Cd4SnSiO8 (P2/m), on the lattice of Zn4SnSiO8 / DFT (PBE) / calculated smallest direct gap 1.380 eV
orthorhombic Si2GeO6 (C222), +1% biaxial strain in the (001) plane / HSE06@PBE / calculated band gap 6.63 eV
rhombohedral BiAlO3 (R3m) / GLLB-SC (remark: doubtful) / hole mass (harmonic mean over directions) 1.119 m_e
cubic Co3GaN (Pm-3m) / DFT (PBEsol) / energy of formation -0.27 eV/atom
Nb2V2CN3 (Cmmm) / DFT (PBEsol) / volume 9.7 Å³/atom
W2SeTe3 (P3m1) / rev-vdW-DF2 / hole mass (harmonic mean over directions) 1.318 m_e
tetragonal Sr3Hf2ZrO9 (P4/mmm), -1.5% biaxial strain in the (001) plane / DFT (PBEsol) / mean electron mass 0.48 m_e
tetragonal Ba2PbSn3O9 (P4/mmm), +2.4% shear strain between [100] and [001] / DFT (PBE) / energy relative to the unstrained cell 2.162 meV/atom / shear stress 1.996 GPa
ferroselite (iron diselenide) / SevenNet-l3i5 (machine-learned potential) / volume 16.7 Å³/atom; vs measured: volume 16.61 Å³/atom (diffraction)
α-tin monosulfide / rev-vdW-DF2 / longest distance from Sn to its first shell of neighbours 2.695 Å
CaLa2SnO6 (P21/c) / DFT (PBEsol) / density 6.247 g/cm³ / mean distance to the nearest neighbour 2.156 Å / lattice constant a 5.730 Å / lattice constant b 5.968 Å / lattice constant c 10.06 Å / β of the conventional cell 124.6 °
trigonal Hf6O (P-31c), +2% biaxial strain in the (0001) plane, other dimensions held / r2SCAN meta-GGA / mean distance to the nearest neighbour 2.286 Å / shortest distance from O to its first shell of neighbours 2.286 Å / longest distance from O to its first shell of neighbours 2.286 Å
HSnPO3, isolated sheet, +2.25% uniaxial strain in its plane, at right angles to a shortest lattice vector / r2SCAN meta-GGA / lattice constant a 4.606 Å / lattice constant b 6.385 Å / height between the outermost atoms 4.711 Å / shortest distance from Sn to its first shell of neighbours 2.112 Å / longest distance from Sn to its first shell of neighbours 2.163 Å / transverse strain in the plane -0.101 %
cubic Au3Sn (Pm-3m) / DFT (PBEsol) / density of states within about 0.2 eV of the Fermi level 0.364 states/eV per atom / shear modulus (Hill average) 5.72 GPa / Young's modulus (Hill average) 16.91 GPa / elastic constant C11 144.8 GPa / elastic constant C12 119.6 GPa / elastic constant C44 3.15 GPa
cubic BaTaO3 (Pm-3m), +3% biaxial strain in the (111) plane / PET-OMAD-S (machine-learned potential) / lowest optical phonon at the zone centre (negative if imaginary) 85.68 cm⁻¹
monoclinic La3Sc2N5 (C2/m) / DFT (PBE) (remark: doubtful: so small a gap may close between the k-points) / calculated band gap 0.08 eV
trigonal Al3PAsSb (P3m1) / PBE0@PBE / calculated band gap 1.77 eV
CrNbO4 (I-4m2) / DFT (PBE) (remark: doubtful) / density of states within about 0.2 eV of the Fermi level 0.096 states/eV per atom / spin polarisation near the Fermi level 62.34 %
monoclinic ZrO2 (P21/c), -3% biaxial strain in the (001) plane / DFT (PBEsol) / volume 11.3 Å³/atom; vs measured: unstrained ZrO2 (P21/c): volume 11.73 Å³/atom (298 K, diffraction)
hexagonal AlC6 (P6/mmm) / PET-OMat-S (machine-learned potential) (remark: doubtful: it relaxed to a cell whose proportions differ from the given one's by over 8%) / energy of formation 0.25 eV/atom
H2FeO2, isolated sheet / WC / largest spin moment on one atom 3.535 μB
trigonal InGaAl2Sb4 (P3m1), -3% biaxial strain in the (0001) plane / DFT (PBEsol) / lattice constant a 4.272 Å / lattice constant c 14.71 Å / density 5.181 g/cm³ / mean distance to the nearest neighbour 2.646 Å / shortest distance from Sb to its first shell of neighbours 2.629 Å / longest distance from Sb to its first shell of neighbours 2.799 Å
wurtzite AlSb (P63mc) / DFT (PBEsol) / bulk modulus 54 GPa; vs measured: AlSb (sphalerite, F-43m): bulk modulus 59.3 GPa (300 K, from elastic constants, ultrasonic wave propagation)
MoReS2Se2, isolated sheet, +0.75% biaxial strain in its plane / DFT (PBEsol) / mean distance to the nearest neighbour 2.421 Å / height between the outermost atoms 3.408 Å / shortest distance from Se to its first shell of neighbours 2.499 Å / longest distance from Se to its first shell of neighbours 2.572 Å